DFT results

La3C14 (C2/m) by r²SCAN → density 4.73 g/cm³, cohesive energy 7.16 eV/atom
UOs2Si2 (I4/mmm) by GGA-PBE (remark: metallic, and in good metals electrons carry most of the heat) → Debye mean of the sound speeds 2.85 km/s, highest sound speed in any direction 5.09 km/s, lowest sound speed in any direction 2.00 km/s, acoustic impedance of a polycrystal 64.6 MRayl, least lattice thermal conductivity at 300 K by Cahill's model 0.78 W/(m K)
CsSr2BrCl4 (I4/mcm) by r2SCAN+rVV10 → volume 31 Å³/atom
Eu3V2O7 (I4/mmm) by r²SCAN → density 7.60 g/cm³, energy above competing phases 13 meV/atom, cohesive energy 6.08 eV/atom, states at Fermi level 1.31 per eV per atom
LiGeBO4 (I-4) by r2SCAN+rVV10 → formation energy -2.3 eV/atom
MnZn2P2 (Fdd2) by a study of an altermagnet's splitting in HSE06 (with r2SCAN+rVV10's k-mesh correction) (remark: from a coarse k-mesh) → mean altermagnetic splitting in HSE06 0.048 eV
RbAuO (Pnma) by r2SCAN+rVV10 → calculated least direct gap 1.83 eV
CrTcF6 (R-3) by r2SCAN+U → formation energy -2.6 eV/atom
K2OsBr6 (I4/mmm) by r²SCAN → volume 31 Å³/atom; vs observed: K2OsBr6 (Fm-3m): volume = 30.35 Å³/atom (diffraction)
CsRbTc2Cl6 (Fm-3m) by r2SCAN+rVV10 → volume 28 Å³/atom
NaGeP (P6_3mc) by rev-vdW-DF2 → net magnetic moment 0.0 μB/atom
BaSi2O2N2 (Pbcn) by r2SCAN+rVV10 → calculated band gap 3.5 eV; vs observed: BaSi2O2N2 (phase not stated): band gap = 6.6 eV
Y3Mn2As2F7 (P4mm) by r2SCAN+U → calculated least direct gap 1.35 eV
KHg5Br11 (C2/m) by r2SCAN+D3 → volume 32 Å³/atom
RbCH4(HF2) (Imm2) by r2SCAN+D3 → volume 11 Å³/atom
Ra3Ba2Zr3O11 (P4/mmm) by r²SCAN → calculated band gap 3.6 eV
RbNi2O4 (R-3m) by r2SCAN+U → net magnetic moment 0.0 μB/atom
AgCoF3 (R-3) by r2SCAN+U → density 5.35 g/cm³, energy above competing phases 40 meV/atom
LiReO4 (P6_3mc) by GGA-PBE → density 2.76 g/cm³, energy above competing phases -193 meV/atom, cohesive energy 5.59 eV/atom; vs observed: LiReO4 (P-1): density = 4.81 g/cm³
Gd2CCl2 (P3m1) by r2SCAN+rVV10 → largest atomic moment 6.97 μB, magnetisation 0.00 T, lead of parallel spins over the best other order -2 meV per magnetic atom
LiBiBeO3 (P-1) by HSE → calculated band gap 4.0 eV
BaSr2Cl6 (Immm) by DD-r2SCANH with spin-orbit coupling → calculated band gap 8.5 eV
CsNO2 (P3_121) by r2SCAN+rVV10 → calculated band gap 2.6 eV
PdGa2Br8 (C2/m) by r2SCAN+rVV10 → density 4.31 g/cm³, energy above competing phases 1 meV/atom, cohesive energy 2.80 eV/atom